Calculated properties

Q: What does DFT (r2SCAN) give for SC16 AlAs?
A: The atomic volume is 21.1 Å3/atom.
As measured, AlAs (F-43m) has a volume of 22.67 Å³/atom (diffraction).